First-principles data

## B4N5Sc (space group I-4m2, No. 119)
r2SCAN meta-GGA results
density: 3.649 g/cm³
mean distance to the nearest neighbour: 1.639 Å
lattice constant a: 2.679 Å
lattice constant c: 20.06 Å
mean distance from the Sc site to its 4 nearest neighbours: 2.007 Å

## Al4CuRh3 (space group P4/mmm, No. 123)
BEEF-vdW results
density of states within about 0.2 eV of the Fermi level: 0.240 states/eV per atom

## In4As2PSb (space group I-4), +2% biaxial strain in the (001) plane
sX-LDA results
energy relative to the unstrained cell: 5.603 meV/atom
mean in-plane stress, positive in tension: 1.562 GPa

## Au2CdHfSe2Te2 (space group Fmm2, No. 42)
DFT (PBEsol) results
volume: 28.9 Å³/atom

## AgI6LaNa2 (space group R3, No. 146)
r2SCAN meta-GGA results
density: 4.466 g/cm³
mean distance to the nearest neighbour: 3.102 Å
lattice constant a: 7.917 Å
lattice constant c: 21.66 Å
mean distance from the Ag site to its 6 nearest neighbours: 3.095 Å

## HgMgS2 (space group Pmn21, No. 31)
DFT-LDA results
transverse speed of sound in a polycrystal: 1.913 km/s
elastic Debye temperature: 231.6 K

## AgCuTi (space group P63/mmc, No. 194)
MS1 results
density of states within about 0.4 eV of the Fermi level: 0.693 states/eV per atom
energy of mixing from TiCu2 and TiAg2 in the P6/mmm structure: 21.90 meV/atom

## N2NbV (space group Pmm2, No. 25), in the unit cell of TaNbN2
HSE06 hybrid DFT results
calculated band gap: 0.00 eV

## Lu3ScZr2 (space group P-62m, No. 189)
r2SCAN meta-GGA results
density of states within about 0.2 eV of the Fermi level: 1.379 states/eV per atom

## BeMg3N2O (space group P4/mmm, No. 123)
MS1 results
remark: doubtful
hole mass (harmonic mean over directions): 1.199 m_e

## Ir2Pt (space group Immm)
r2SCAN meta-GGA results
density: 21.94 g/cm³
mean distance to the nearest neighbour: 2.718 Å
lattice constant a: 2.757 Å
lattice constant b: 3.867 Å
lattice constant c: 8.227 Å
mean distance from the Pt site to its 12 nearest neighbours: 2.749 Å

## Cu3Rh2 (space group C2/m, No. 12)
HSE06 hybrid DFT results
volume: 12.8 Å³/atom

## O4VY (space group Cmcm, No. 63)
DFT (PBEsol) results
static permittivity: 13.2
measured: O4VY (I41/amd): static permittivity 11.03 (polycrystal, microwave TE01δ resonator)

## BeHg3Se2Te2 (space group Pmm2, No. 25)
r2SCAN meta-GGA results
remark: without LO-TO splitting
top optical phonon: 426 cm-1

## Bi3SbTe4I4 (space group P3m1)
rVV10 results
volume: 38.6 Å³/atom

## NiSiTa (space group P-62m, No. 189), in the unit cell of ZrNiSi
HSE12s+SOC results
calculated band gap: 0.00 eV